EuCuOSe (P4/nmm): calculated and measured properties

Lattice constant c: calculated: PBEsol 8.72 Å | lab: 8.716 Å
Lattice constant a: calculated: PBEsol 3.925 Å | lab: 3.936 Å